Benchmark for Cd4P2I3 (Pbca)

### Volume
| source | value | notes |
|---|---|---|
| measured | 28.83 Å³/atom | diffraction |
| vdW-DF3-opt2 | 28.84 Å³/atom | calculated |
| PBE0 | 29.57 Å³/atom | calculated |
| BLYP | 32.92 Å³/atom | calculated |
| rVV10 | 30.1 Å³/atom | calculated |
| HSE06+D3 | 27.82 Å³/atom | calculated |
| DFT-PBE | 30.24 Å³/atom | calculated |
| DFT (r2SCAN) | 29.42 Å³/atom | calculated |
| HSEsol | 28.33 Å³/atom | calculated |
| DFT (LDA) | 27.19 Å³/atom | calculated |
| optB88-vdW | 29.61 Å³/atom | calculated |
| RPBE | 32.14 Å³/atom | calculated |
| DFT-PBEsol | 28.23 Å³/atom | calculated |
| hybrid DFT (HSE06) | 29.69 Å³/atom | calculated |
| SCAN | 29.15 Å³/atom | calculated |